Computed values

| compound | symmetry | system | theory | remark | result | experiment |
|---|---|---|---|---|---|---|
| SnGe2Si6C | Cm | - | GFN1-xTB (tight binding) | doubtful: the gap is so narrow that the bands may be inverted | conduction-band effective mass 0.51 m_e | - |
| Li4RbCsI6 | C2/m, no. 12 | - | PBEsol | - | bulk modulus B0 16 GPa | - |
| Mg2CaBaSr2P2As2 | Cm, no. 8 | - | PBE0 | - | computed bandgap 2.43 eV | - |
| cubic antiperovskite Ca3GeO | Pm-3m, no. 221 | under uniaxial strain of +1.5% in the [001] direction | BEEF-vdW | - | mean atomic volume 21.8 Å³ per atom | unstrained Ca3GeO (Pm-3m): volume 21.14 Å³/atom (diffraction) |
| Au4Pt4Rh | I4/mmm, no. 139 | - | PBEsol | - | computed bandgap 0.00 eV | - |
| RhAgZnH6 | F-43m, no. 216 | - | PBEsol+SOC | doubtful: it includes the strain energy of another functional's geometry | formation energy 0.07 eV/atom | - |
| Sn2MoHfS8 | C2/m, no. 12 | +0.75% equibiaxial strain in (010) | PBEsol | - | lowest q = 0 optical phonon frequency ν_opt (minus sign if imaginary) -75.70 cm⁻¹ | - |
| PtRb2S2 | Immm, no. 71 | - | r2SCAN | - | lowest q = 0 optical phonon frequency ν_opt (minus sign if imaginary) 60.03 cm⁻¹; average ε∞ 4.922; orientationally averaged refractive index in the long-wavelength limit 2.219 | - |